DFT results

At the DFT (PBEsol) level, the (010) surface of GeSiO4 [P21/c] (8.7 Å film) shows a γ$_{surf}$ of 1.18 J m-2.
At the DFT (PBE) level, the V$_{\mathrm{O}}^{×}$ defect (site 4 of 6) in Zn$_{3}$InAlO$_{6}$ [R3m, No. 160] (33 atoms/cell) shows a calculated maximum gap around the Fermi energy of 0.449 eV and a calculated energy of the lowest unoccupied state relative to the highest occupied state of 0.324 eV.
According to r2SCAN meta-GGA, a L12 Ni$_{3}$Pd(111) slab (4.2 Å thick layer) (remark: doubtful: it includes the strain energy of another functional's geometry) has a γ$_{surf}$ of 1.87 J m-2.
At the PET-OMAD-S (machine-learned potential) level, MoO3 [Cmcm] shows a G$_{Hill}$ of 48.12 GPa, a Young's modulus (Voigt–Reuss–Hill average) of 125.9 GPa, a ν$_{H}$ of 0.308, a polycrystalline P-wave velocity of 6.404 km/s, a transverse elastic wave velocity in the polycrystal of 3.370 km/s and a Debye temperature derived from elastic moduli of 464.4 K. Experimentally, MoO3 (Pnma) has a Debye temperature of 340 K (calorimetric, specific heat).
At the RPBE level, Cs$_{3}$KNa$_{4}$Se$_{4}$ [P$\bar{4}$3m, No. 215] shows a CBM effective mass of 0.32 mₑ.
According to DFT (PBEsol), a NaCl-type RbBr(110) slab (14.5 Å thick layer) has an E$_{vac}$ − E$_{VBM}$ of 5.50 eV.
According to DFT-LDA, a sheet of Bi2Sb2Se3S3 (remark: doubtful: it includes the strain energy of another functional's geometry) has a ΔE$_{mix}$ vs. isostructural 2D BiSbS$_{3}$ and 2D BiSbSe$_{3}$ of 10.11 meV/atom.
According to HSEsol, the (10-10) surface of CrPtTe2 [P-3m1] (10.9 Å film) (remark: doubtful: the cells may differ in a second way, such as a distortion that only some of them made, so their differences needn't come from the stated change) has a total magnetic moment per atom of 0.98 μB per atom.
According to DFT (PBE), I substituting for Se in a sheet of SnSeTe (14.3% I) has a DOS near E$_{F}$ (about ±0.4 eV) of 0.307 states/eV per atom.
According to DFT (PBEsol), a neutral Te vacancy (3-fold site) in a sheet of Sb2SSeTe (20-atom cell) has a separation of the outermost nuclei along the surface normal of 7.222 Å, a mean outward relaxation of the nearest neighbours around the defect of -0.093 Å and a maximum host-atom displacement Δr$_{max}$ of 0.293 Å.
According to optB86b-vdW, the V$_{\mathrm{B}}^{×}$ defect in HfTiB$_{4}$ [P6/mmm, No. 191] (24-atom cell, chemical potentials of the pure elements) (remark: doubtful: it includes the strain energy of another functional's geometry) has a ΔE$_{f}$ of 3.63 eV.
At the PBE+D3(BJ) level, a sheet of α-AuSe [C2/m] (2 layers) shows a DOS near E$_{F}$ (about ±0.2 eV) of 0.161 states/eV per atom.
At the r2SCAN meta-GGA level, the W$_{\mathrm{Ta}}$ defect in ZrTaC$_{2}$ [R$\bar{3}$m, No. 166] (W doping level: 12.5%) shows a DOS near E$_{F}$ (about ±0.4 eV) of 0.273 states/eV per atom.
At the AM05 level, a neutral O interstitial in Co3NiSi8 [Cmmm] (24-atom cell, from the pure elements) (remark: doubtful: it includes the strain energy of another functional's geometry) shows a ΔE$_{f}$ of -0.50 eV.
At the MACE-MPA-0 (machine-learned potential) level, SnSi$_{5}$C$_{6}$ [Cm, No. 8] shows a formation energy of -0.04 eV/atom.
At the DFT (PBEsol) level, K3Au3Sb2 [R-3m] shows a highest Γ-point phonon frequency of the simulation cell of 191.7 cm^-1.
According to PBE+D3(BJ), a neutral In vacancy in Cu2InGaO4 [P-3m1] (32-atom cell, from the pure elements) (remark: doubtful: it includes the strain energy of another functional's geometry) has a ΔE$_{f}$ of 5.86 eV.
According to DFT (PBEsol), a thin (110)-oriented layer of FeRh (about 8 Å thick, with titanium in place of the outermost iron) has a vacuum work function of 4.57 eV.
At the DFT (PBEsol) level, InAlSb$_{2}$ [P$\bar{4}$m2, No. 115] shows an elastic stiffness c44 of 31.48 GPa, a ν$_{H}$ of 0.284, a polycrystalline P-wave velocity of 4.013 km/s, a transverse elastic wave velocity in the polycrystal of 2.205 km/s and a Debye temperature derived from elastic moduli of 230.9 K.
At the DFT (PBE) level, the In$_{\mathrm{Mg}}$ defect in MgZnSe$_{2}$ [P$\bar{4}$m2, No. 115] (substituted fraction x = 1/8) shows a unit cell dimension a of 4.162 Å, a lattice parameter c of 5.936 Å, an average distance from the dopant site to its 4 nearest neighbors of 2.723 Å and a volume change per atom of 2.050 %.
At the DFT (PBE) level, a B2 AlNi(110) slab [Pm$\bar{3}$m, No. 221] (10.2 Å thick layer) shows a mean distance to the closest neighbouring atom of 2.464 Å, a film thickness measured between the outermost atomic centers of 8.315 Å and a min. internuclear distance of 2.420 Å.
According to EAM (force field), a L12 FeNi$_{3}$(111) slab (6.0 Å thick layer) has a γ$_{surf}$ of 1.74 J m-2.
According to r2SCAN+D3(BJ), the V$_{\mathrm{S}}^{×}$ defect (site 2 of 3) in HfSnS$_{3}$Se [P3m1, No. 156] (24 atoms/cell) (remark: doubtful: the moment doesn't fit the electron count, so bands are partly filled on this k-mesh) has a calculated maximum gap around the Fermi energy of 0.685 eV and a calculated energy of the lowest unoccupied state relative to the highest occupied state of 0.000 eV.
According to DFT (PBEsol), CdHg$_{3}$Te$_{4}$ [P$\bar{4}$3m, No. 215] has a mean atomic volume of 34.5 Å³/atom.
At the DFT (PBE) level, hcp Rh [P6$_{3}$/mmc, No. 194] shows a mean atomic volume of 14.1 Å³/atom. In the lab, Rh (Fm-3m) shows a volume of 13.75 Å³/atom (diffraction).
According to PBEsol+D3(BJ), a Cd$_{2}$Zn$_{3}$S$_{5}$(11$\bar{2}$0) slab [R3m, No. 160] (5.9 Å thick layer) has a conduction band minimum below the vacuum level of 3.63 eV.
According to PBE+D3(BJ), HfTaSe$_{4}$ [P2/m, No. 10] has an average interlayer distance d of 6.079 Å.
At the PET-OMAD-S+D3(BJ) (machine-learned potential) level, Se$_{5}$S$_{4}$ [P1, No. 1] shows a formation energy of -0.04 eV/atom.
At the WC level, rammelsbergite (NiAs$_{2}$) (remark: doubtful: it includes the strain energy of another functional's geometry) shows a formation energy of -0.29 eV/atom.
At the HSE06@PBE level, MgPbO$_{2}$ [P4mm, No. 99] shows a calculated energy band gap of 2.66 eV.
At the DFT (PBE) level, Ru$_{3}$Os [Imm2, No. 44] shows a Ru–neighbour distance averaged over the 12 closest atoms of 2.699 Å.
At the DFT (PBEsol) level, an Ag$_{2}$Se(001) slab [P2$_{1}$2$_{1}$2$_{1}$, No. 19] (15.4 Å thick layer) (remark: doubtful: it includes the strain energy of another functional's geometry) shows a γ$_{surf}$ of 0.58 J m-2.